PrRu2Si2 (I4/mmm): theory against experiment

Net moment: calculated: GGA-PBE 0.433 μB/atom; PBE+SOC 0.419 μB/atom | expt.: 0.54 μB (saturation moment per atom, single crystal, magnetization); 0.538 μB (saturation moment per atom, bulk magnetization)